We ran GGA-PBE on a Na-for-Mg substitution (Na<sub>Mg</sub>) (site 2 of 2) in Mg<sub>3</sub>ZnF<sub>8</sub> (C2/m, No. 12) (16.7% Na) and found that its total spin magnetic moment of the cell is 0.996 μB and its maximum atom-resolved spin moment is 0.205 μB. We ran WC on HfNiSi2 (Pmn21) and found that its DOS within ~0.2 eV of E<sub>F</sub> is 0.294 states/eV per atom. We ran GGA-PBE on a Sn-for-Al substitution (Sn<sub>Al</sub>) (site 2 of 2) in GaAlN<sub>2</sub> (P3m1, No. 156) (1 in 8) and found that its calculated width of the largest electronic gap close to E<sub>F</sub> is 2.177 eV and its calculated electronic gap between occupied and empty levels is 0.000 eV. In the lab, WMoS4 (alloy, P63/mmc) shows a smallest direct gap of 1.85 eV (photoluminescence). When WMoS4 (Cm) is calculated with HSE06@PBE, the calculated direct gap E<sub>g</sub>,dir is 2.128 eV. We ran LDA on a nanosheet of BAs (P6<sub>3</sub>/mmc, No. 194) (4 layers) (remark: doubtful) and found that its work function is 5.17 eV. We ran GGA-PBEsol on a Cd-for-Cu substitution (Cd<sub>Cu</sub>) in CsCl-type YCu (1 in 16) and found that its unit cell dimension a is 3.442 Å, its avg. dopant–NN distance (8 neighbors) is 3.071 Å and its volume change per atom is 1.476 %. Experimentally, Si0.70Ge0.30 (alloy, amorphous) has an optical gap of 1.5 eV (film, hydrogenated amorphous alloy). We ran rVV10 on Ge<sub>3</sub>Si<sub>7</sub> (Cm, No. 8) and found that its calculated width of the largest electronic gap close to E<sub>F</sub> is 0.550 eV and its calculated electronic gap between occupied and empty levels is 0.550 eV. We ran PET-OMat-S (machine-learned potential) on the (001) surface of CrGeTe2 (Pnnm) (8.2 Å film) and found that its specific surface energy is 0.29 J/m2. We ran HSE06 on a Zn-for-In substitution (Zn<sub>In</sub>) in a sheet of InGaSe<sub>2</sub> (1 in 9) (remark: doubtful) and found that its total spin magnetic moment of the cell is 1 μB. We ran r2SCAN+rVV10 on an Au-for-Co substitution (Au<sub>Co</sub>) in CaF2-type CoSi<sub>2</sub> (1 in 8) and found that its substitution energy is 1.83 eV. We ran GGA-PBE on the (001) surface of La2SO6 (C2/c) (16.1 Å film) and found that its conduction band minimum below the vacuum level is 1.09 eV. We ran GGA-PBEsol on Th2Al (I4/mcm) and found that its DOS within ~0.2 eV of E<sub>F</sub> is 0.992 states/eV per atom, its Voigt–Reuss–Hill shear modulus is 28.89 GPa, its VRH Young's modulus is 76.54 GPa, its single-crystal elastic constant C11 is 103.0 GPa, its single-crystal elastic constant C12 is 52.86 GPa and its single-crystal elastic constant C13 is 64.55 GPa. We ran SevenNet-l3i5 (machine-learned potential) on an Al-for-Co substitution (Al<sub>Co</sub>) in FeCoNi (I4mm, No. 107) (1 in 9) and found that its substitution energy is -1.01 eV. In experiments on bulk WP (B31, Pnma), the band gap is 0 eV (a metal, no gap). When MnP-type WP(001) (Pnma, No. 62) (12.5 Å film) is calculated with r2SCAN+rVV10, the calculated band gap is 0.00 eV. When InGa<sub>2</sub>Sb<sub>3</sub> (I-4m2, No. 119) is calculated with r2SCAN+rVV10 (remark: doubtful: it includes the strain energy of another functional's geometry), the enthalpy of formation is -0.18 eV/atom. Experiment gives bulk ZrO2 (tetragonal, P42/nmc) a band gap of 5.8 eV. We ran PBE0@PBE on t-ZrO<sub>2</sub>(100) (9.1 Å film) and found that its calculated band gap is 5.47 eV. When MgCuAs (P4/nmm, No. 129) is calculated with GGA-PBEsol, the DOS within ~0.2 eV of E<sub>F</sub> is 0.064 states/eV per atom. We ran GGA-PBE on a neutral interstitial Li atom (Li<sub>i</sub>) in Ga<sub>2</sub>S<sub>2</sub>Te (I4<sub>1</sub>md, No. 109) (30-atom cell, from the pure elements) and found that its formation enthalpy is -0.35 eV. We ran GGA-PBE on Ti2ZrRuO8 (Immm) and found that its calculated band gap is 0.00 eV. In the lab, bulk TiO2 (rutile, P42/mnm) shows a smallest direct gap of 3.2 eV. When rutile TiO<sub>2</sub>(100) (P4<sub>2</sub>/mnm, No. 136) (4.6 Å film) is calculated with HSEsol, the calculated direct gap E<sub>g</sub>,dir is 4.912 eV. When Li substituting for Zn (site 2 of 4) in MgZn4SSe4 (R3m) (1 in 12) is calculated with GGA-PBE, the calculated width of the largest electronic gap close to E<sub>F</sub> is 1.927 eV and the calculated electronic gap between occupied and empty levels is 0.000 eV. We ran rVV10 on a nanosheet of MoSSe (Pnma, No. 62) (3 layers) and found that its ionisation energy is 5.30 eV. When GeSi9 (R3m) is calculated with GFN1-xTB (tight binding), the single-crystal elastic constant C13 is 45.43 GPa, the single-crystal elastic constant C33 is 158.4 GPa and the single-crystal elastic constant C44 is 40.42 GPa. When a neutral O vacancy (V<sub>O</sub>) (next to 2 Ti) in BaTiO<sub>3</sub> (Amm2, No. 38) (30-atom cell, from the pure elements) is calculated with SevenNet-l3i5 (machine-learned potential), the formation enthalpy is 5.62 eV.